Calculated properties

formula	symmetry	case	expt.	method	remark	result
chalcopyrite ZnSiAs2	I-42d	+3.6% uniaxial strain along [001], other dimensions held	-	HSE06	-	mean distance to the nearest neighbour 2.416 Å; shortest distance from Zn to its first shell of neighbours 2.492 Å; longest distance from Zn to its first shell of neighbours 2.492 Å
PtZrSe$_{3}$Te	Pm	-	-	HSE06	doubtful	calculated smallest direct gap 0.370 eV
cobalt aluminum germanide Co$_{4}$Al$_{3}$Ge	Pmmm	-2% uniaxial strain along [001]	-	PBEsol	-	density of states within about 0.2 eV of the Fermi level 0.595 states/eV per atom; largest spin moment on one atom 0.000 μB; energy relative to the unstrained cell 2.294 meV/atom; uniaxial stress, positive in tension -0.519 GPa
C34H28N4	C2/m	-	volume = 10.25 Å³/atom (296 K, diffraction)	HSE06+D3(BJ)	-	volume 9.8 Å³/atom
Zn$_{2}$CoSn intermetallic	P6$_{3}$/mmc	-	-	r²SCAN	-	formation energy 0.08 eV/atom
lead tin beryllium selenide PbSnBeSe$_{3}$	I4mm	-	-	PET-OMAD-S (machine-learned potential)	-	lowest optical phonon at the zone centre (negative if imaginary) -322.8 cm⁻¹
scandium arsenide ScAs	P6$_{3}$/mmc	on the lattice of ScSb	unstrained ScAs (Fm-3m): band gap = 0 eV (metallic, no gap)	HSE06	-	calculated band gap 0.00 eV
CaPdGa	P21/c	-	-	r²SCAN	without LO-TO splitting	highest zone-center phonon 231 cm-1